Simulation summary

Within HSE, BaO3 (P-42_1m, #113) is found to have a calculated VBM–CBM gap of 4.3 eV.

Within GGA-PBEsol, Ca5Sb3 (P6_3/mcm, #193) is found to have a volume of 30 Å^3/atom. In the lab, it shows a volume of 31.02 Å³/atom (diffraction).

Within r2SCAN+rVV10, Nb6LiCl19 (Pmma, #51) is found to have a shear modulus μ of 13 GPa and an E of 34 GPa.

The (132) surface of ZnCd2Se3 (Imm2, #44) was studied in r2SCAN+rVV10, where its γ_surf equals 0.5 J m-2.

Within AFQMC on cohesion (with the RPA's size correction), SnSbSe (C2/m, #12) is found to have a cohesive energy from auxiliary-field quantum Monte Carlo of 3.149 eV per atom and a fraction of the cohesive energy due to electron correlation of 62 %.

InDy6S4 (C2/m, #12) was studied in r²SCAN, where its volume equals 24 Å^3/atom.

Within G0W0 with spin-orbit coupling, RbScO2 (R-3m) is found to have a calculated VBM–CBM gap of 5.8 eV.

Gd3Te4 (I4/mmm, #139) was studied in r2SCAN+rVV10, where its maximum local moment m_max equals 7.06 Bohr magnetons, its magnetization equals 0.00 T, its magnitude of the spin polarization at the Fermi level equals 0.00 % and its FM stabilisation energy against the most favourable competing order equals -13 meV per magnetic atom.

Within r²SCAN, La3CoCu (P-1) is found to have a total magnetic moment per atom of 0.0 μB/atom.

Mg2BaP2 (P-3m1, #164) was studied in diffusion Monte Carlo on cohesion (with LDA's fixed nodes, against r2SCAN+rVV10), where its ΔE_coh (DMC − DFT) equals -0.26 eV per atom.

Within r2SCAN+rVV10, Cu4Te3S (Pmm2, #25) is found to have a volume of 21 Å^3/atom.

Ca3AsN (Pm-3m, #221) was studied in r2SCAN+rVV10, where its volume equals 21 Å^3/atom. Measurements on Ca3AsN (Pnma) find a volume of 21.45 Å³/atom (diffraction).